Simulation summary

Within PBEsol, the hexagonal CsMgCl₃ (112̄0) surface (d_slab = 14.9 Å) is found to have a calculated E_g^dir of 4.884 eV. Experimentally, bulk CsMgCl3 (P63/mmc) has a band gap of 8.5 eV.
the tetragonal SnSb (100) surface (space group I4̄m2, tetragonal) (d_slab = 14.9 Å) was studied in PBEsol, where its electronic density of states near the Fermi level (within about 0.2 eV) equals 0.528 states/eV per atom.
A Sn dopant on a Zr site (SnZr) (site 1 of 2) in hexagonal HfZr₃Nb₂N₆ (space group P6̄m2, hexagonal) (8.33% Sn doping) was studied in r2SCAN, where its electronic density of states near the Fermi level (within about 0.4 eV) equals 0.322 states/eV per atom.
Within PBEsol+D3+SOC, a 2D sheet of monoclinic ordered GaSe₀.₇₅S₀.₂₅ (space group Cm, monoclinic) (2L) is found to have a calculated E_g^dir of 1.655 eV.
orthorhombic ordered Ge₀.₇₅Si₀.₂₅O₂ (space group Pmmm, orthorhombic) was studied in MACE-MPA-0+D3(BJ) (machine-learned potential), where its mean atomic volume equals 9.1 A^3/atom.
Within PBE, the orthorhombic ScNb₂VB₄ (010) surface (space group Amm2, orthorhombic) (d_slab = 5.0 Å) is found to have a nearest-neighbor distance averaged over all atoms of 2.035 Å, a distance between the top and bottom atomic planes of the slab of 3.737 Å and a shortest interatomic distance of 1.732 Å.
the rhombohedral CoNi (101̄0) surface (space group R3̄m, rhombohedral) (d_slab = 3.5 Å) was studied in PBEsol, where its electronic density of states near the Fermi level (within about 0.2 eV) equals 1.388 states/eV per atom, its spin polarisation of the electronic states near the Fermi level equals -76.74 % and its max. atomic spin moment m_s equals 1.873 μ_B.
Within PBE, a neutral As vacancy defect (VAs) (site 1 of 2) in monoclinic Al₄As₂PSb (space group Pm, monoclinic) (32-atom supercell, referenced to the pure elements) is found to have a formation energy of 3.65 eV.
Within PBE, the (001) surface of cassiterite (SnO₂) (d_slab = 8.1 Å) is found to have a valence band maximum below the vacuum level of 6.44 eV. Experimentally, SnO2 (P42/mnm) has an ionisation energy of 8.6 eV.
Within r2SCAN+rVV10, a Cl dopant on a S site (ClS) (site 1 of 6) in monoclinic Mo₃ReS₆Se₂ (space group Cm, monoclinic) (16.7% Cl doping) is found to have an electronic density of states near the Fermi level (within about 0.4 eV) of 0.182 states/eV per atom.
Within LDA, monoclinic ordered Bi₂Se₁.₅Te₁.₅ (space group P2/m, monoclinic) is found to have a ΔH_f of -0.31 eV atom⁻¹.
Within PBEsol, Cd substituting for Ga in luzonite AlGa3As4 (space group P-43m) (1 in 12) is found to have a substitutional energy of 1.06 eV.
trigonal AgCuI₂ (space group P3m1, trigonal) was studied in PBE, where its calculated widest DOS gap near the Fermi level E_F equals 1.006 eV and its calculated energy gap between occupied and unoccupied states equals 1.006 eV.
An Al dopant on a Si site (AlSi) (next to 4 Si) in trigonal ordered Si₀.₅Sn₀.₅ (space group P3m1, trigonal) (1 in every 12 substituted) was studied in r2SCAN+rVV10 (remark: doubtful: it includes the strain energy of another functional's geometry), where its substitutional energy equals -0.46 eV.
A neutral F vacancy defect (VF) in sellaite (MgF₂) (biaxial ε_∥ = -1.6% on (001), 24 atoms/cell) was studied in PBE, where its mean outward relaxation of the nearest neighbours around the defect equals -0.002 Å and its largest displacement magnitude among host-lattice atoms equals 0.023 Å.
tetragonal CoTc (space group P4/mmm, tetragonal) was studied in WC, where its in-plane ρλ product equals 4.428 10⁻¹⁶ Ω m² and its c-axis resistivity–mean free path product equals 5.818 10⁻¹⁶ Ω m².
Within WC, rhombohedral InAlCTe (space group R3m, rhombohedral) is found to have an electronic density of states near the Fermi level (within about 0.4 eV) of 0.309 states/eV per atom.
A Pt dopant on a Co site (PtCo) (next to 2 Co, 4 Fe and 6 Ni) in orthorhombic Fe₂Co₃Ni₃ (space group Pmmm, orthorhombic) (16.7% Pt doping) was studied in PBEsol, where its spin polarisation of the electronic states near the Fermi level equals -41.89 %, its net spin magnetisation per cell equals 22.84 μ_B and its max. atomic spin moment m_s equals 2.741 μ_B.
Within PBE, an I dopant on a Se site (ISe) in trigonal BaCd₂CSe (space group P3m1, trigonal) (biaxially strained by -1% in the ordered crystal's own (0001) plane, 1 out of 6) (remark: doubtful: the moment doesn't fit the electron count, so bands are partly filled on this k-mesh) is found to have a calculated energy gap between occupied and unoccupied states of 0.000 eV.
Within PBE, a sheet of AsPTe3 is found to have an electron affinity χ of 4.12 eV.
A neutral Co-on-Al antisite in Co2AlO4 (space group Imma) (28-atom cell) was studied in PBE, where its net spin magnetisation per cell equals 0.003 μ_B and its max. atomic spin moment m_s equals 2.424 μ_B.
Ni5Cu (space group Cm) was studied in MACE-MPA-0 (machine-learned potential), where its G_VRH equals 76.94 GPa, its Young's modulus E in the Hill approximation equals 202.1 GPa, its maximum zone-centre vibrational frequency of the computational cell equals 276.6 cm⁻¹, its Hill-averaged Poisson ratio equals 0.313, its longitudinal sound velocity v_l (polycrystalline) equals 5.626 km s⁻¹ and its transverse elastic wave velocity in the polycrystal equals 2.934 km s⁻¹.
Within PBE, a (110) slab of ordered InTe₀.₅Se₀.₅ (approx. thickness: 9 Å, orientation: {100} (parent cubic basis), substitution: Mn for outermost In) is found to have an electronic density of states near the Fermi level (within about 0.2 eV) of 0.433 states/eV per atom, a spin polarisation of the electronic states near the Fermi level of -28.56 % and a max. atomic spin moment m_s of 4.414 μ_B.
A Ni dopant on a Cu site (NiCu) in hexagonal Co₅Cu (space group P6̄2m, hexagonal) (25% Ni doping) was studied in WC, where its electronic density of states near the Fermi level (within about 0.4 eV) equals 0.878 states/eV per atom, its spin polarisation of the electronic states near the Fermi level equals -55.22 %, its net spin magnetisation per cell equals 32.42 μ_B and its max. atomic spin moment m_s equals 1.596 μ_B.
A Ti dopant on an Y site (TiY) in cubic YScF₆ (space group Fm3̄m, cubic) (1 in every 4 substituted) was studied in r2SCAN, where its net spin magnetisation per cell equals 1 μ_B and its max. atomic spin moment m_s equals 0.898 μ_B.
Within PET-OMat-S (machine-learned potential), tetragonal Pd₅Pt₇Zn₂Al₂ (space group I4̄2m, tetragonal) is found to have a mean atomic volume of 15.0 A^3/atom.
Within PBE+D3, a neutral Zn vacancy defect (VZn) in ZnSe (32-atom cell, Zn-rich growth conditions) (remark: doubtful: it includes the strain energy of another functional's geometry) is found to have a formation energy of 3.17 eV.
Within PBE, a neutral Sn vacancy in HfSnO4 (space group Cmmm) (under +1.6% of biaxial strain in the (100) plane ({110} on the underlying tetragonal axes), 24-atom cell) is found to have a net spin magnetisation per cell of 4 μ_B and a max. atomic spin moment m_s of 0.630 μ_B.
zinc-blende CdSe (space group F4̄3m, cubic) was studied in PBE, where its direction-averaged hole mass m_h (harmonic mean) equals 0.143 mₑ, its G_VRH equals 15.35 GPa, its Young's modulus E in the Hill approximation equals 41.40 GPa, its elastic tensor component C11 equals 57.53 GPa, its elastic tensor component C12 equals 39.69 GPa and its elastic tensor component C44 equals 22.07 GPa. Measurements on CdSe (F-43m) find a Young's modulus of 53 GPa (film, on GaSb (211)B substrate, nanoindentation). Measurements on CdSe (P63mc) find a hole mass of 0.6 m_e and a shear modulus of 15.3 GPa.
Within PBEsol, an Au dopant on a Pt site (AuPt) in L12 Pt₃Zn (1 in every 24 substituted) is found to have a cell length a of 3.881 Å, an average distance from the impurity site to the 12 nearest atoms of 2.765 Å and a relative change in mean atomic volume of 0.449 %.
Within PET-MAD-S 1.6 (machine-learned potential), rhombohedral ordered Ba₀.₇₅Sr₀.₂₅Si₂ (space group R32, rhombohedral) is found to have a ΔH_f of -0.43 eV atom⁻¹.
A 2D sheet of rhombohedral Bi₂Te₂S (space group R3m, rhombohedral) (layer count 1) was studied in PBE+D3(BJ) (remark: doubtful), where its valence band maximum below the vacuum level equals 5.27 eV.